DFT results

* KRb3Na4Te4 (space group P-43m): PBEsol volume 40.8 Å³/atom
* Br1 Cu2 Se1 (space group #160): PBE+D3 volume 21.6 Å³/atom
* Al4 Cu1 Pt1 (space group #123): PET-MAD-S 1.6 (machine-learned potential) volume 16.7 Å³/atom
* Br1 Cl2 Cs1 Sc1 (space group #123): PBE volume 29.5 Å³/atom
* Ge1 Si1 Ta1 Ti1 (space group #31): PET-OMat-S (machine-learned potential) volume 16.2 Å³/atom
* Nb2 O8 Sc1 Y1 (space group #3): r2SCAN volume 12.0 Å³/atom
* alpha-platinum dioxide (space group #164): PBE+D3(BJ) volume 11.8 Å³/atom
* diamond cubic tin: r2SCAN volume 35.4 Å³/atom; vs experiment: volume = 34.19 Å³/atom (diffraction)
* 1T-platinum diselenide (space group #164): LDA volume 19.1 Å³/atom; vs experiment: volume = 20.18 Å³/atom (diffraction)
* Co3 O6 Pd2 Pt1 (space group #12): PET-OMAD-S (machine-learned potential) volume 10.1 Å³/atom
* ordered Hf0.5Ti0.5O2 (space group #13): PBE volume 12.9 Å³/atom
* Ag3O4 (silver(II,III) oxide) (space group #14): MACE-MPA-0 (machine-learned potential) volume 13.7 Å³/atom; vs experiment: volume = 12.84 Å³/atom (diffraction)
* O5 P1 W1 (space group #129): r2SCAN volume 11.4 Å³/atom; vs experiment: O5 P1 W1 (Pna21): volume = 13.67 Å³/atom (diffraction)
* ordered InAs0.4Sb0.6 (space group #160): r2SCAN volume 32.5 Å³/atom
* alpha-molybdenum monoboride: PET-OMAD-S (machine-learned potential) volume 10.2 Å³/atom; vs experiment: volume = 10.23 Å³/atom (diffraction)
* Ge1 Si5 W3 (space group #42): PET-OMat-S (machine-learned potential) volume 14.0 Å³/atom